DFT results

hybrid DFT (HSE06) gives GaBiO$_{2}$S [P4mm, no. 99] a computed largest E$_{g}$ near the Fermi energy of 2.426 eV and a computed energy separation between the highest filled and lowest empty states of 2.426 eV.

BEEF-vdW gives Pb substituting for Ga in Na3GaF6 [R-3] (1 in 4) a computed largest E$_{g}$ near the Fermi energy of 3.237 eV and a computed energy separation between the highest filled and lowest empty states of 0.286 eV.

SCAN0 gives a neutral Ga-on-In antisite in InGaAsSb [P-4m2] (32-atom cell) a computed largest E$_{g}$ near the Fermi energy of 0.757 eV and a computed energy separation between the highest filled and lowest empty states of 0.757 eV.

evGW@r2SCAN predicts that Ga$_{4}$In$_{3}$P$_{6}$As [Cm, no. 8] has a computed largest E$_{g}$ near the Fermi energy of 1.822 eV and a computed energy separation between the highest filled and lowest empty states of 1.822 eV.

r2SCAN+rVV10 gives Cr$_{5}$CsS$_{8}$ [C2/m, no. 12] (remark: not the ground state) a computed largest E$_{g}$ near the Fermi energy of 0.864 eV and a computed energy separation between the highest filled and lowest empty states of 0.864 eV.

DSH predicts that a neutral Cd antisite on the Zn site (Cd$_{Zn}$) in ordered Cd$_{0.5}$Hg$_{0.25}$Zn$_{0.25}$Te [Pmm2, no. 25] (32-atom cell) has a computed largest E$_{g}$ near the Fermi energy of 1.399 eV and a computed energy separation between the highest filled and lowest empty states of 1.399 eV.

When undoped CuAlSe2 (chalcopyrite, I-42d) is measured, the band gap is 2.7 eV (direct). DD-r2SCANH predicts that a Pt dopant on a Cu site (Pt$_{Cu}$) in chalcopyrite copper aluminum diselenide (1 in 8) has a computed largest E$_{g}$ near the Fermi energy of 1.111 eV, a computed energy separation between the highest filled and lowest empty states of 0.000 eV, a M$_{tot}$ per cell of 1 μB and a largest local spin magnetic moment μ$_{spin}$ of 0.501 μB.

hybrid DFT (HSE06) predicts that a Sb dopant on a Ge site (Sb$_{Ge}$) (site 1 of 2) in ZnMgGe$_{3}$O$_{8}$ [Cm, no. 8] (16.7% Sb) has a computed largest E$_{g}$ near the Fermi energy of 3.463 eV and a computed energy separation between the highest filled and lowest empty states of 0.000 eV.

vdW-DF-cx gives Ge substituting for C in AgNCO [P21/m] (6.25% Ge) (remark: doubtful: the cells may differ in a second way, such as a distortion that only some of them made, so their differences needn't come from the stated change) a computed largest E$_{g}$ near the Fermi energy of 2.297 eV and a computed energy separation between the highest filled and lowest empty states of 2.297 eV.

ωB97X predicts that a neutral H interstitial defect (H$_{i}$) in post-perovskite sodium zinc fluoride [Cmcm, no. 63] (30-atom cell) has a computed largest E$_{g}$ near the Fermi energy of 7.086 eV and a computed energy separation between the highest filled and lowest empty states of 0.000 eV.

hybrid DFT (HSE06) gives a Ga dopant on a Ge site (Ga$_{Ge}$) (next to 3 Si and 1 Sn) in ordered Sn$_{0.125}$Ge$_{0.25}$Si$_{0.625}$ [Pm, no. 6] (1 in 8) a computed largest E$_{g}$ near the Fermi energy of 0.494 eV and a computed energy separation between the highest filled and lowest empty states of 0.000 eV.

DD-RSH-CAM gives Sn$_{2}$GeSi$_{9}$ [P1, no. 1] a computed largest E$_{g}$ near the Fermi energy of 0.627 eV and a computed energy separation between the highest filled and lowest empty states of 0.627 eV.

hybrid DFT (HSE06) gives a Li dopant on a Cd site (Li$_{Cd}$) in Cd$_{2}$GeAs$_{4}$ [Pnma, no. 62] (1 in 8) (remark: doubtful: the k-points may have missed a band edge, or a crossing of bands) a computed largest E$_{g}$ near the Fermi energy of 0.697 eV.

In experiments on Cd0.75Hg0.25Te (alloy, F-43m), the optical gap is 1.15 eV (film, electrodeposited as x = 0.72, annealed at 300 C with Hg loss, optical absorption). MN12-SX predicts that a neutral vacancy on the Te sublattice (V$_{Te}$) (next to 2 Cd and 2 Hg) in ordered Cd$_{0.75}$Hg$_{0.25}$Te [Pmm2, no. 25] (32-atom cell) has a computed largest E$_{g}$ near the Fermi energy of 1.374 eV and a computed energy separation between the highest filled and lowest empty states of 1.374 eV.

Measurements on undoped AgAlS2 (chalcopyrite, I-42d) find a band gap of 3.13 eV. HSEsol predicts that Fe substituting for Al in chalcopyrite AgAlS2 [I-42d] (25% Fe) has a computed largest E$_{g}$ near the Fermi energy of 1.753 eV, a computed energy separation between the highest filled and lowest empty states of 1.753 eV, a M$_{tot}$ per cell of 5 μB and a largest local spin magnetic moment μ$_{spin}$ of 3.859 μB.

hybrid DFT (HSE06) gives Zn_Ga in Be2CuGaTe4 [I-42m, no. 121] (substituted fraction x = 1/4) a computed largest E$_{g}$ near the Fermi energy of 1.565 eV and a computed energy separation between the highest filled and lowest empty states of 0.000 eV.

optB88-vdW predicts that ordered WSe$_{0.75}$Te$_{1.25}$ [P3m1, no. 156] has a computed largest E$_{g}$ near the Fermi energy of 0.646 eV and a computed energy separation between the highest filled and lowest empty states of 0.646 eV.

DFT-PBEsol predicts that a neutral native Zn interstitial (Zn$_{i}$) in Zn$_{5}$CdTe$_{6}$ [P3m1, no. 156] (36-atom cell) has a computed largest E$_{g}$ near the Fermi energy of 0.599 eV and a computed energy separation between the highest filled and lowest empty states of 0.599 eV.

hybrid DFT (HSE06) predicts that a neutral Ga antisite on the As site (Ga$_{As}$) (site 2 of 5) in ordered Ga$_{0.4}$Al$_{0.6}$As [Cm, no. 8] (30-atom cell) has a computed largest E$_{g}$ near the Fermi energy of 1.299 eV and a computed energy separation between the highest filled and lowest empty states of 0.000 eV.

hybrid DFT (HSE06) gives RuSbP [Pmn2$_{1}$, no. 31] a computed largest E$_{g}$ near the Fermi energy of 0.683 eV and a computed energy separation between the highest filled and lowest empty states of 0.683 eV.

DFT (r2SCAN) predicts that an Al dopant on a Ge site (Al$_{Ge}$) (site 9 of 13) in ordered Ge$_{0.8125}$Si$_{0.1875}$ [R3m, no. 160] (1 in 39) (remark: doubtful) has a computed largest E$_{g}$ near the Fermi energy of 0.239 eV.

DD-RSH-CAM gives Al$_{4}$GaInAs$_{6}$ [P3m1, no. 156] a computed largest E$_{g}$ near the Fermi energy of 1.483 eV and a computed energy separation between the highest filled and lowest empty states of 1.483 eV.

r2SCAN50 predicts that a neutral vacancy on the S sublattice (V$_{S}$) (site 2 of 3) in Cd$_{6}$S$_{5}$Se [C2, no. 5] (36-atom cell) has a computed largest E$_{g}$ near the Fermi energy of 4.806 eV and a computed energy separation between the highest filled and lowest empty states of 4.806 eV.

GW (G0W0 from r2SCAN) gives ordered GeS$_{1.5}$Se$_{0.5}$ [Cm, no. 8] a computed largest E$_{g}$ near the Fermi energy of 3.361 eV and a computed energy separation between the highest filled and lowest empty states of 3.361 eV.

HSE06+D3(BJ) gives TiSn4S10 [P-3m1] a computed largest E$_{g}$ near the Fermi energy of 1.211 eV and a computed energy separation between the highest filled and lowest empty states of 1.211 eV.

HSEsol gives RbGeVCl$_{6}$ [P312, no. 149] (remark: doubtful) a computed largest E$_{g}$ near the Fermi energy of 1.553 eV.

r2SCAN+D3(BJ)-ATM+SOC predicts that a Ga dopant on an In site (Ga$_{In}$) in InHgPSe [R3m, no. 160] (25% Ga) has a computed largest E$_{g}$ near the Fermi energy of 0.207 eV and a computed energy separation between the highest filled and lowest empty states of 0.207 eV.

HSE06+D3(BJ) gives a P dopant on a S site (P$_{S}$) in BiAgSBr$_{2}$ [Cmcm, no. 63] (1 in 6) a computed largest E$_{g}$ near the Fermi energy of 0.907 eV and a computed energy separation between the highest filled and lowest empty states of 0.000 eV.

In experiments on TeO3 (R-3c), the band gap is 3.25 eV (VF3-type rhombohedral (phase I, beta-TeO3), powder). PBEsol+SOC predicts that tellurium trioxide (TeO$_{3}$) [R$\bar{3}$c, no. 167] has a computed largest E$_{g}$ near the Fermi energy of 1.462 eV and a computed energy separation between the highest filled and lowest empty states of 1.462 eV.

Measurements on MoS1.5Se0.5 (alloy, P63/mmc) find an optical gap of 1.79 eV (1 layer, photoluminescence). r2SCAN0 predicts that a P dopant on a Se site (P$_{Se}$) (site 1 of 2) in ordered MoS$_{1.5}$Se$_{0.5}$ [R3m, no. 160] (1 in 6) (remark: doubtful: the run may have ended in a false, metastable or unconverged electronic or spin state) has a computed largest E$_{g}$ near the Fermi energy of 0.598 eV, a computed energy separation between the highest filled and lowest empty states of 0.000 eV, a M$_{tot}$ per cell of 0.500 μB and a largest local spin magnetic moment μ$_{spin}$ of 0.145 μB.

hybrid DFT (HSE06) predicts that a Zn dopant on a Cd site (Zn$_{Cd}$) (3-fold site) in InCd$_{2}$SbO$_{6}$ [R3, no. 146] (1 in 6) has a computed largest E$_{g}$ near the Fermi energy of 2.421 eV and a computed energy separation between the highest filled and lowest empty states of 2.421 eV.

When HgTe (zincblende, F-43m) is measured, the band gap is 0.0 eV (298 K, zero-gap, direct). B1WC gives mercury telluride (HgTe) [P3$_{2}$21, no. 154] a computed largest E$_{g}$ near the Fermi energy of 1.436 eV and a computed energy separation between the highest filled and lowest empty states of 1.436 eV.